| compound | space group | case | theory | enthalpy of formation [eV/atom] | measured |
|---|---|---|---|---|---|
| HfTeS | P3m1 | - | vdW-DF-cx | -1.21 | - |
| monoclinic Sc₃AsSe₂ | C2/c | - | DFT-r2SCAN | -1.78 | - |
| Ta6Mo5Co | Immm | - | DFT-r2SCAN | -0.18 | - |
| orthorhombic LiCaTa₂O₆F | Imma | - | DFT-r2SCAN | -3.23 | - |
| monoclinic Mg₂NbN₃ | C2/c | - | DFT-r2SCAN | -1.22 | - |
| SmRuH4 | Cmcm | - | HSE06+D3 | -0.61 | - |
| monoclinic Sr₂Zn₃In | Cm | - | DFT-r2SCAN | -0.34 | - |
| chalcopyrite AgInSe2 | I-42d | no spin | r2SCAN+rVV10 | -0.50 | AgInSe2 (I-42d): formation enthalpy -0.6265 eV/atom |
| cubic Ca₆VO₈ | Fm3̄m | - | r2SCAN+U | -3.15 | - |
| Nb6MoRu | R-3m | - | r2SCAN+rVV10 | -0.15 | - |
| Ca2Al3 | R-3m | - | DFT-r2SCAN | -0.33 | - |
| Mg3NF3 | Pm-3m | - | DFT-r2SCAN | -2.81 | - |
| orthorhombic La₂SnO₅ | Pnma | - | DFT-HSE06 | -2.86 | - |
| NaCl-type SnSe | - | - | r2SCAN+rVV10 | -0.44 | SnSe (Pnma): formation enthalpy -21.7 kcal/mol (298 K, hot-zone calorimetry) |
| Y2SnTe4 | C2/m | - | r2SCAN+rVV10 | -1.23 | - |
| monoclinic Ca₂CoTaO₆ | P2₁/m | non-spin-polarized | r2SCAN+U | -2.83 | - |
| monoclinic double perovskite Sr₂InNbO₆ | - | - | DFT-r2SCAN | -2.90 | - |
| α-VIr | - | - | DFT-PBEsol | -0.53 | - |
| PbSb2O6-type SrSb2O6 | P-31m | - | DFT-r2SCAN | -2.08 | - |
| cubic Ba₂YbSbO₆ | Fm3̄m | - | DFT-r2SCAN | -2.85 | - |
| monoclinic ScZr₂N₃ | C2/m | - | DFT-r2SCAN | -2.05 | - |
| trigonal AlSiCN | P3m1 | - | DFT-r2SCAN | -0.92 | - |
| SrNb6O16 | Amm2 | - | DFT-HSE06 | -2.81 | - |
| tetragonal AgIn₂AsS₂ | I4̄m2 | - | r2SCAN+rVV10 | -0.46 | - |
| monoclinic KPt₂Ge₂ | C2/c | - | DFT-r2SCAN | -0.53 | - |
| monoclinic Bi₂WO₆ | C2/m | - | r2SCAN+rVV10 | -1.88 | Bi2WO6 (Pca21): formation enthalpy -1441 kJ/mol, or -1.659 eV/atom (oxide-melt solution calorimetry) |
| Ca3Zr2O7 | Cmcm | - | DFT-r2SCAN | -3.48 | - |
| rhombohedral Li₄Ag₄Cd₃ | R3̄m | non-spin-polarized | DFT-r2SCAN | -0.18 | - |
| orthorhombic Hg₂BeTe₃ | Cmc2₁ | - | r2SCANh | -0.31 | - |
| monoclinic Li₄Ca₂MgSi₂N₆ | C2/m | - | DFT-r2SCAN | -1.14 | - |
| Mo6ZnSi | Pm-3 | - | DFT-r2SCAN | -0.17 | - |
| orthorhombic SrLaAl₃O₇ | Cmm2 | - | DFT-r2SCAN | -3.44 | - |